Simulation summary

compound  symmetry  case  functional  remark  average volume per atom [A^3/atom]  measured
Cu2O  Pn-3m  +2.25% uniaxial strain along [111]  optB88-vdW  -  13  unstrained Cu2O (Pn-3m): volume = 12.96 Å³/atom (diffraction)
orthorhombic AuPd4  No. 71  +0.5% biaxial strain in the (010) plane  DFT (PBEsol)  -  15  -
tetragonal SnAl7Ba2  No. 115  -  DFT (PBEsol)  -  24  -
monoclinic Cu5Ni  No. 12  -  EAM (force field)  -  12  -
tetragonal GaCo2LiO4  No. 121  -  r2SCAN meta-GGA  not the ground state  11  -
trigonal SnPAsO6  No. 149  -  SOGGA  -  12  -
rhombohedral In7P4Sb3  No. 160  -  DFT (PBEsol)  -  29  -
Co3Ge  Pm-3m  -  DFT (PBEsol)  -  11  -
tetragonal CaS2  No. 140  -  rMS-RPBEl  -  22  -
zinc blende SiGe  No. 216  +1.5% biaxial strain in the (111) plane  DFT (PBEsol)  -  22  -
Al7P2As3Sb2  R3m  +3% biaxial strain in the (10-10) plane  DFT (PBEsol)  -  25  -
monoclinic Hg4STe3  No. 12  -  HSE06 hybrid DFT  -  26  -